Calculated properties

Formula & Space group & Method & Remark & Mean atomic volume [Å3/atom] & experimental value \\
\hline
Hf3TiTa4Cr4 & P2/m & r2SCAN & - & 16.6 & - \\
β-silver aluminate & - & PBEsol & - & 12.6 & volume 12.73 Å³/atom (diffraction) \\
delafossite silver indium oxide & R-3m & GAM & - & 15.9 & volume 14.63 Å³/atom (diffraction) \\
Ca2IrZn6 & P-3m1 & PBEsol & - & 17.4 & - \\
Ca2LaInS4 & P2/m & HSE06 & - & 25.6 & - \\
Ga2Al2N3P & Cmm2 & PBEsol & - & 13.0 & - \\
Rb2Pd3S4 & Fddd & PBEsol & - & 24.2 & - \\
ScTi4Ir5 & P4/mmm & PBEsol & - & 14.9 & - \\
Ni2PtAg5 & Cmmm & r2SCAN & - & 15.3 & - \\
TiV2Mn & Immm & SevenNet-0 (machine-learned potential) & doubtful: it relaxed to a cell whose proportions differ from the given one's by over 8% & 13.3 & - \\
Sc5Bi4Te & I4/m & PBEsol & - & 25.8 & - \\
copper molybdate (CuMoO4) & C2/c & PBEsol & - & 11.6 & CuMoO4 (P-1): volume 12.68 Å³/atom (diffraction) \\
LiZrRhPb & F-43m & PET-OMat-S (machine-learned potential) & - & 17.7 & - \\
Y4ScGa3C4O4 & Pm & SevenNet-0 (machine-learned potential) & - & 14.3 & - \\
La3Pt2NiIn3 & P-62m & r2SCAN & - & 23.5 & - \\
Hg2Zn3Se4Te & R3m & r2SCAN & - & 26.5 & - \\